Simulation summary

crystal & symmetry & theory & calculated electronic band gap [eV] & measured \\
\hline
AlInP2 & No. 156 & PBEsol & 0.99 & Al0.5In0.5P (alloy, F-43m): smallest direct gap = 2.69 eV (film, 5 K) \\